We ran DFT (r2SCAN) on a neutral La vacancy in CsLaZnTe3 (Cmcm) (36-atom cell, from the pure elements) (remark: doubtful: it includes the strain energy of another functional's geometry) and found that its formation energy is 7.59 eV. We ran DFT (PBE) on GaAl3Sc4O12 (R3) (remark: doubtful: it includes the strain energy of another functional's geometry) and found that its energy of mixing from ScGaO3 and ScAlO3 in the R32 structure is 0.160 meV/atom. We ran PBE0@PBE on GaLiTe2 (P-4m2) and found that its calculated band gap is 2.09 eV. As measured, GaLiTe2 (I-42d) has a band gap of 2.41 eV. When Co2Rh (P3m1) is calculated with PET-OMat-S (machine-learned potential), the formation energy is 0.05 eV/atom. We ran DFT (PBEsol) on the (001) surface plane of beta-MoB (Cmcm) (slab thickness = 10.7 Å) and found that its surface energy is 3.81 J/m2. We ran PBEsol+D3(BJ) on a 2D sheet of CdCl2 (R-3m) (N = 3 layers) and found that its electron affinity is 4.20 eV. When V_Si[0] (site 1 of 2) in Ge3Si3N8 (C2) (calculated in a cell of 28 atoms) is calculated with DFT (PBEsol), the mean outward shift of the defect site's first shell of neighbours is 0.138 Å and the largest shift of a host atom is 0.214 Å. We ran DFT (r2SCAN) on Zn substituting for Au in Fe2Ni2AuCu (Pm) (25% Zn) and found that its density of states within about 0.4 eV of the Fermi level is 0.740 states/eV per atom, its spin polarisation near the Fermi level is -61.29 %, its net spin moment of the cell is 28.79 μB and its largest spin moment on one atom is 3.010 μB. When half-Heusler NiLuSb is calculated with DFT (r2SCAN) (remark: doubtful: it includes the strain energy of another functional's geometry), the formation energy is -0.96 eV/atom. We ran DFT (PBEsol) on GaAlInScO6 (R3) and found that its elastic constant C44 is 87.49 GPa, its highest zone-centre vibration of the computed cell is 669.3 cm⁻¹, its energy of mixing from ScInGa2O6 and ScInAl2O6 in the R3 structure is -0.518 meV/atom, its Poisson's ratio (Hill average) is 0.304, its longitudinal speed of sound in a polycrystal is 7.589 km/s and its transverse speed of sound in a polycrystal is 4.029 km/s. We ran GLLB-SC on the (010) surface plane of Al2GaAs3 (Imm2) (slab thickness = 12.1 Å) and found that its calculated smallest direct gap is 2.549 eV. When the (11-20) surface plane of Al2CO (P-6m2) (slab thickness = 8.6 Å) is calculated with DFT (LDA), the electron affinity is 3.03 eV. When the (110) surface plane of Zn2GeO4 (I-42d) (slab thickness = 12.6 Å) is calculated with PBE+D3(BJ), the electron affinity is 5.41 eV. We ran DFT (PBEsol) on the (100) surface plane of Al5Cu3Ru2 (C2/m) (slab thickness = 18.2 Å) and found that its density of states within about 0.2 eV of the Fermi level is 0.427 states/eV per atom. When O substituting for N (site 5 of 6) in HfZr3Ti2N6 (Amm2) (16.7% O) is calculated with DFT (r2SCAN), the lattice constant a is 4.481 Å, the lattice constant b is 4.476 Å, the lattice constant c is 13.51 Å, the mean distance from the doped site to its 6 nearest neighbours is 2.290 Å and the change in volume per atom is 0.140 %. We ran DFT (r2SCAN) on As_S (next to 1 Hg and 3 Mg) in HgMgS2 (R3m) (sublattice concentration 1/14) and found that its largest spin moment on one atom is 0.212 μB. We ran WC on the (010) surface plane of Ta3CN2 (Amm2) (slab thickness = 13.5 Å) and found that its density of states within about 0.2 eV of the Fermi level is 0.386 states/eV per atom. When the (11-20) surface plane of AlGaAs2 (R3m) (slab thickness = 10.0 Å) is calculated with hybrid DFT (HSE06), the electron affinity is 4.16 eV. When a sheet of BiSbSeTe2 (R3m) (1 layer) is calculated with PBE+D3(BJ) (remark: doubtful), the ionization potential is 5.14 eV. We ran DFT (PBE) on Ti_Si[0] (site 3 of 6) in TiZr2HfSi8 (Cm) (vs. pure elements, 24 atoms/cell) and found that its formation energy is 1.32 eV. When the (11-20) surface plane of MoSnSrO6 (P312) (slab thickness = 10.7 Å) is calculated with DFT (PBE), the electron affinity is 5.30 eV. When In4Se3S (Pm) is calculated with PBEsol+D3(BJ), the calculated band gap is 0.44 eV. When Al4AsSb3 (Amm2) is calculated with DFT (r2SCAN), the formation energy is -0.33 eV/atom. We ran SevenNet-l3i5+D3(BJ) (machine-learned potential) on the (001) surface of Ag2CO3 (P21/m) (10.0 Å film) and found that its surface energy is 0.53 J/m2. We ran PBE+U on cubic TiSrO3 and found that its volume is 12.4 Å³/atom. Experiment gives it a volume of 11.91 Å³/atom (diffraction). We ran DFT (PBE) on Si_P in monoclinic CsH2PO4 (P21/m) (sublattice concentration 1/4) and found that its calculated widest gap near the Fermi level is 4.834 eV and its calculated gap between filled and empty levels is 0.000 eV. When P_O (next to 3 Cd and 3 Mg) in CdMg2O3 (P-3m1) (sublattice concentration 1/12) is calculated with DFT (r2SCAN) (remark: doubtful), the net spin moment of the cell is 0.375 μB and the largest spin moment on one atom is 0.116 μB. When Na2ThF6 (P-62m) is calculated with DFT (PBEsol), the volume is 13.1 Å³/atom. When Nb2CaBaO6 (P4/mmm) is calculated with vdW-DF2, the calculated band gap is 0.00 eV. When Zn substituting for Al in ScAl (R-3m) (under +4.5% of biaxial strain in the (111) plane, 1 in 16) is calculated with DFT (PBEsol), the lattice constant a is 4.943 Å, the lattice constant c is 5.753 Å, the mean distance from the doped site to its 8 nearest neighbours is 2.946 Å and the change in volume per atom is -0.145 %. We ran PW91 on V_Hf[0] in HfO2 (P42/nmc) (calculated in a cell of 24 atoms) and found that its net spin moment of the cell is 4 μB and its largest spin moment on one atom is 0.704 μB. When the (10-10) surface of NiFe (R-3m) (5.1 Å film) is calculated with DFT (PBE), the magnetic moment is 1.78 μB/atom.